Simulation summary

cubic IrAsSe (space group P2<sub>1</sub>3, no. 198), neutral missing Se atom, in the selenium-rich limit | r2SCAN+rVV10 | formation energy 4.44 eV
triclinic Ti<sub>2</sub>BaNa<sub>4</sub>Si<sub>10</sub>B<sub>2</sub>O<sub>30</sub> (space group P-1, no. 2) | HSE06 hybrid DFT | calculated least direct gap 5.39 eV
tetragonal PbBe<sub>2</sub>Zr<sub>2</sub> (space group P4/mbm, no. 127) | r2SCAN meta-GGA | bulk modulus 113 GPa
tetragonal Zr<sub>3</sub>Te (space group I-4, no. 82) | r2SCAN meta-GGA | elongation of the equilibrium shape 1 | flatness of the equilibrium shape 1.13 | share of the equilibrium shape on its main form of face 28 % | mean surface energy of the equilibrium shape 1.348 J/m² | formation energy of a 5 nm particle -0.337 eV per atom | sphericity of the equilibrium shape 0.97
ZnGaAsS (space group R3m) | G0W0 with spin-orbit coupling | calculated band gap 2.05 eV
orthorhombic Y<sub>2</sub>P<sub>4</sub>O<sub>13</sub> (space group C222<sub>1</sub>, no. 20) | r2SCAN+rVV10 | formation energy -2.94 eV/atom
orthorhombic Au<sub>3</sub>Pd<sub>5</sub> (space group Cmmm, no. 65) | r2SCAN meta-GGA | shear modulus 42 GPa | Young's modulus 117 GPa
monoclinic ordered RuSe<sub>0.5</sub>S<sub>1.5</sub> (space group P2<sub>1</sub>, no. 4) | r2SCAN meta-GGA | electronic permittivity by r2SCAN 14.99
tetragonal SnGa<sub>16</sub>Ge<sub>7</sub>S<sub>8</sub> (space group I-4, no. 82), (101) surface | r2SCAN meta-GGA (remark: may be polar) | surface energy 0.76 J/m2
NaBiGeTe3 (space group P3m1) | HSE06+D3 | calculated band gap 1.33 eV
cubic BTO (space group Pm-3m, no. 221), NSP calculation | r2SCAN meta-GGA | formation energy -3.40 eV/atom [experiment: BaTiO3 (P4mm): formation enthalpy = -1659.8 kJ/mol, or -3.4405 eV/atom (298 K)]
triclinic MoNb<sub>15</sub>In<sub>16</sub>O<sub>48</sub> (space group P1, no. 1) | r2SCAN+rVV10 | density 5.08 g/cm³ | energy above competing phases 108 meV/atom | cohesive energy 5.85 eV/atom
CaSc2O4 (space group Pnma) | an estimate of Ce³⁺'s light (PBEsol ΔSCF and a learned potential's force constants) | estimated Stokes shift of Ce³⁺ 0.41 eV | estimated width of each of Ce³⁺'s two emission bands at 300 K 261 meV
hexagonal Hf<sub>2</sub>YB<sub>6</sub> (space group P6/mmm, no. 191) | r2SCAN meta-GGA | bulk modulus 223 GPa
rhombohedral CuSr<sub>2</sub>O<sub>2</sub>Cl (space group R-3m, no. 166) | a learned potential, harmonic, on a structure that the potential relaxed and DFT didn't | lowest optical phonon at Γ (negative if imaginary) by a learned potential 60 cm⁻¹ | highest phonon at Γ without the LO shift by a learned potential 645 cm⁻¹ | lowest phonon among the waves that double the cell (negative if imaginary) by a learned potential 34 cm⁻¹ | most imaginary phonon (negative, or 0 if there is none) by a learned potential 0 cm⁻¹ | top of the phonon spectrum by a learned potential 695 cm⁻¹ | mean phonon frequency by a learned potential 234 cm⁻¹
rhombohedral NiCo (space group R-3m, no. 166), (0001) surface | r2SCAN meta-GGA | adsorption energy of F by r2SCAN -0.822 eV
CuMg2GaSe4 (space group I-42m) | r2SCAN meta-GGA | volume 24.0 Å³/atom
orthorhombic Mn<sub>11</sub>Ge<sub>8</sub> (space group Pnma, no. 62) | r2SCAN meta-GGA | volume 14.1 Å³/atom
tetragonal BeHg<sub>3</sub>Te<sub>4</sub> (space group I-42m, no. 121) | HSE06+D3 | calculated band gap 1.02 eV
beta′-lithium nickel phosphate | r2SCAN+U | largest atomic moment 1.73 μB | magnetisation 0.00 T | lead of parallel spins over the best other order -7 meV per magnetic atom [experiment: LiNiPO4 (olivine, Pnma): ordered moment = 2.2 μB (for Ni)]
tetragonal ZrPbO<sub>4</sub> (space group I4<sub>1</sub>/a, no. 88) | HSE06 with spin-orbit coupling where it matters, over all directions | electron effective mass 0.45 m_e
LiZr63 (space group Im-3m) | r2SCAN meta-GGA | calculated band gap 0.00 eV
rhombohedral NbTa<sub>2</sub>C<sub>2</sub> (space group R-3m, no. 166) | DFT (PBEsol) | magnetic moment 0.00 μB/atom
CsCl-type YSb (space group Pm-3m), (211) surface | r2SCAN+rVV10 | work function 3.70 eV